DFT results

HSE06+D3 gives PbS3Sn (Pnma, orthorhombic) a computed smallest direct gap of 1.50 eV, a calculated density of 6.30 g cm⁻³ and an energy relative to competing phases of -24 meV/atom. As measured, it has a band gap of 1.05 eV (orthorhombic) and a density of 5.96 g/cm³ (orthorhombic).
HSE06 hybrid DFT predicts that iron arsenic sulfide (FeAsS) (P2_1/c, monoclinic) has a computed smallest direct gap of 1.65 eV. In the lab, it shows a band gap of 0.78 eV.
HSE06 hybrid DFT gives Au3LiTe2 (R-3m, rhombohedral) a computed smallest direct gap of 2.13 eV and a computed E_gap with SO coupling of 1.67 eV.
HSE06 hybrid DFT gives KScO2 (P63/mmc) a computed smallest direct gap of 6.04 eV.
HSE06 hybrid DFT gives scandium vanadate (ScVO4) (P2/c, monoclinic) a computed smallest direct gap of 3.56 eV. In experiments on ScVO4 (I41/amd), the optical gap is 3.49 eV (77 K, lowest band of the luminescence excitation spectrum).
HSE06 hybrid DFT predicts that Ca4Bi2O (I4/mmm) has a computed smallest direct gap of 1.74 eV.
HSE06 hybrid DFT predicts that TlCuSe (P4/nmm) has a computed smallest direct gap of 1.49 eV.
r2SCAN meta-GGA gives Br2CaHgO (C2/m, monoclinic) a computed smallest direct gap of 2.76 eV.